Computed values

Measurements on BaCl2 (Pnma) find a formation enthalpy of -855 kJ/mol (298 K). PET-OMAD-S+D3(BJ) (machine-learned potential) predicts that BaCl2 (space group P-62m) has a formation energy of -2.7 eV per atom. PBE predicts that LiCaF₃ (space group Cmcm) has a formation energy of -3.4 eV per atom. PBE+U gives MnV₃O₆F₂ (space group Amm2) a formation energy of -2.5 eV per atom. PET-OMAD-S (machine-learned potential) predicts that ordered AlP₀.₅Sb₀.₅ (space group P3m1) has a formation energy of -0.3 eV per atom. PBE predicts that InAl3O6 (space group R32) (R3 order with 38% unlike pairs) (remark: doubtful: it includes the strain energy of another functional's geometry) has a formation energy of -2.6 eV per atom. LDA gives Pb₂HgS₃ (space group P-3m1) a formation energy of -0.5 eV per atom. MACE-MPA-0+D3(BJ) (machine-learned potential) predicts that CaSrZr2O6 (space group Amm2) has a formation energy of -3.4 eV per atom. PBEsol gives InPtZn (space group Imma) a formation energy of -0.3 eV per atom. PET-MAD-S 1.6 (machine-learned potential) predicts that PbSnC₂ (space group P3m1) has a formation energy of 1.1 eV per atom. r²SCAN predicts that ordered SrW₀.₅Mo₀.₅O₃ (space group Fm-3m) has a formation energy of -2.6 eV per atom. PBEsol predicts that Pb₂BiNbO₆ (space group Amm2) (remark: doubtful: it includes the strain energy of another functional's geometry) has a formation energy of -1.7 eV per atom. LDA predicts that KMgYN₂ (space group P-4m2) has a formation energy of -0.9 eV per atom. PBE predicts that MgCuW₂O₈ (space group P2) has a formation energy of -2.0 eV per atom. LDA predicts that GeSi7 (space group Cm) (started as P1) (remark: doubtful: it includes the strain energy of another functional's geometry) has a formation energy of 0.0 eV per atom. PBE gives KScNb₂O₆ (space group P4/mmm) a formation energy of -2.5 eV per atom. Experiment gives TiBr2 (P-3m1) a formation enthalpy of -402 kJ/mol (298.15 K). PBEsol predicts that TiBr₂ (space group Fm-3m) has a formation energy of -1.0 eV per atom. LDA gives Pb₅MgS₄Se₂ (space group Amm2) (remark: doubtful: it includes the strain energy of another functional's geometry) a formation energy of -0.6 eV per atom. SevenNet-l3i5 (machine-learned potential) predicts that ordered Ba₀.₅Ca₀.₅NbO₃ (space group Amm2) has a formation energy of -2.7 eV per atom. When Pt2Si (I4/mmm) is measured, the formation enthalpy is -190 kJ/mol, or -0.64 eV/atom (298.15 K, calorimetry). PET-OMat-S (machine-learned potential) predicts that Pt₂Si (space group I4/mmm) has a formation energy of -0.7 eV per atom. In experiments on ZrSiO4 (I41/amd), the formation enthalpy is -2035 kJ/mol (powder, 298 K, oxide melt solution calorimetry). r²SCAN gives ZrSiO₄ (space group Cmmm) (remark: doubtful: it includes the strain energy of another functional's geometry) a formation energy of -3.1 eV per atom. r²SCAN predicts that ordered RuGe₀.₂₅Si₀.₇₅ (space group P2₁) has a formation energy of -0.6 eV per atom. PET-OMat-S (machine-learned potential) predicts that wurtzite BeSe (space group P63mc) has a formation energy of -0.8 eV per atom. PBE+U predicts that Na₂GdSi₄ (space group Ima2) has a formation energy of -0.1 eV per atom. PBE predicts that WMnB₈ (space group P2/m) has a formation energy of -0.2 eV per atom.